With LAK, we obtain for gamma-WAg2O4 a volume of 15.2 Å³/atom.
With LAK, we obtain for rhombohedral Ni3S2 a spin moment of Ni of 0.00 μB.
With MS2, we obtain for orthorhombic Co2Si a spin moment of Co of 0.76 μB.
With B3LYP, we obtain for SrGe2 (P-3m1) a volume of 26.6 Å³/atom. As measured, it has a volume of 25.11 Å³/atom (diffraction).
Calculations on Ag2Gd (I4/mmm) with r2SCAN+D4 yield a lattice constant a of 3.727 Å and a lattice constant c of 9.274 Å. In experiments on it, a = 3.726 Å (C11 type).
Calculations on orthorhombic ZnSiN2 (Pna2_1) (using the r²SCAN-relaxed structure) with LC-ωPBE yield a calculated band gap of 10.42 eV.
With r2SCAN+D3, we obtain for NaSi3BO8 (P-1) a lattice constant a of 6.797 Å, a lattice constant b of 7.154 Å, a lattice constant c of 7.410 Å, a cell angle α of 115.68 degrees, a cell angle β of 100.58 degrees and a cell angle γ of 106.96 degrees. When it is measured, a = 7.839, b = 12.373, c = 6.807 Å (triclinic feldspar, B ordered in T1o, single crystal, 300 K, C-1 setting, single-crystal X-ray diffraction, on the paper's own axes).
Calculations on LaCsP4O12 (P2_1) with optB88-vdW yield an energy of formation of -2.60 eV/atom.
Calculations on La3Si2 (P4/mbm) with optB86b-vdW yield a lattice constant a of 7.879 Å and a lattice constant c of 4.403 Å. In the lab, La3Si2 (P4/mbm) shows a = 7.87, c = 4.5 Å.
Calculations on Ni3Ce7 (P6_3mc) with PBE yield an isotropic shear modulus of 17.1 GPa, an isotropic Young's modulus of 46.1 GPa, an isotropic Poisson's ratio of 0.350, an elastic constant C11 of 71.8 GPa, an elastic constant C12 of 39.8 GPa and an elastic constant C13 of 39.0 GPa.
Calculations on Li2GeO3 (Cmc21) with PBE0 (remark: the highest polar mode's) yield a TO phonon at Γ of 821 cm⁻¹.
With optB88-vdW, we obtain for C15 Co2Hf (Fd-3m) a spin moment of Hf of 0.06 μB and a spin moment of Co of 0.37 μB.
Calculations on YNiSb (F-43m) with LDA yield a calculated band gap of 0.31 eV.
Calculations on Zn2Ca (Imma) with r2SCAN yield an energy of formation of -0.33 eV/atom. As measured, Zn2Ca (Imma) has a formation enthalpy of -22.5 kcal/mol (298 K).
Calculations on GaTb4SbS9 (Aea2) with revPBE (remark: 4f levels left out) yield a calculated least direct gap of 2.29 eV. Experimentally, GaTb4SbS9 (Aea2) has a band gap of 2.44 eV (orthorhombic).
Calculations on Cu4O3 (I4_1/amd) with HSE06 yield a volume of 12.0 Å³/atom. As measured, it has a volume of 12.09 Å³/atom (diffraction).
Calculations on SmCrO3 (Pnma) with HSE06 yield an energy of formation of -3.04 eV/atom.
Calculations on LiSrBO3 (P21/c) with LAK yield a volume of 11.9 Å³/atom. In the lab, it shows a volume of 11.64 Å³/atom (diffraction).
With BLYP, we obtain for AlSb (F-43m) an elastic constant C33 of 70.6 GPa, an elastic constant C44 of 36.4 GPa and an elastic constant C66 of 36.4 GPa. Experiment gives AlSb (F-43m) a C44 of 41.5 GPa (300 K).
Calculations on alpha-NiS (P6_3/mmc) with r2SCAN yield a bulk modulus of 113 GPa. As measured, it has a bulk modulus of 156 GPa (NiAs type, diamond-anvil powder XRD).
Calculations on Sn2Mn (I4/mcm) with revPBE yield a volume of 20.8 Å³/atom. Measurements on Sn2Mn (I4/mcm) find a volume of 20.13 Å³/atom (diffraction).
With rVV10, we obtain for C14 Os2La a net moment of 0.00 μB/atom.
With MS2, we obtain for MnPt (P4/mmm) a spin moment of Mn of 3.85 μB. In the lab, it shows an ordered moment of 4.3 μB (powder, for Mn, 295 K, neutron diffraction).
With vdW-DF2, we obtain for Cu3Bi6S10I (Pnma) (remark: it relaxed far from the starting structure) a lattice constant a of 19.163 Å, a lattice constant b of 4.245 Å and a lattice constant c of 27.661 Å. As measured, it has a = 17.476, b = 4.008, c = 27.391 Å (296 K, diffraction, on the paper's own axes).
Calculations on zircon-type YbPO4 with r2SCAN+D4 (remark: without LO-TO splitting) yield a top optical phonon of 1069 cm-1. When it is measured, the highest zone-centre phonon is 1065 cm⁻¹ (295 K, micro-Raman).
With HSE06+D3, we obtain for tetragonal ZrO2 an energy of formation of -3.62 eV/atom. Measurements on ZrO2 (phase not stated) find a formation enthalpy of -1097.5 kJ/mol, or -3.7916 eV/atom (298 K).
With PBEsol, we obtain for defect stannite In2HgTe4 a calculated band gap of 0.40 eV. In experiments on it, the band gap is 0.9 eV (defect stannite, single crystal, 300 K, direct, E perpendicular to c, electroreflectance).
With r2SCAN+rVV10, we obtain for VNa3B6O13 (P2_12_12_1) a cohesive energy of 6.19 eV per atom.
With PBE, we obtain for alpha-Sr3P2O8 (R-3m) an energy of formation of -2.88 eV/atom. In experiments on Sr3P2O8 (R-3m), the formation enthalpy is -987.3 kcal/mol (298 K).
With HSEsol, we obtain for farringtonite Mg3P2O8 (P2_1/c) an energy of formation of -2.83 eV/atom. In the lab, it shows a formation enthalpy of -3780 kJ/mol (powder, 298 K, tabulated thermochemical value).
Calculations on tephroite (Mn2SiO4) with vdW-DF-cx yield a spin moment of Mn of 4.11 μB. In the lab, Mn2SiO4 (Pnma) shows an ordered moment of 4.33 μB (tephroite, single crystal, for Mn, 20 K, M2 site, antiferromagnetic component, in applied magnetic field, polarized neutron diffraction).
Calculations on orthorhombic VInO4 (using the r²SCAN-relaxed structure) with r2SCAN with spin-orbit coupling yield a calculated band gap of 3.60 eV.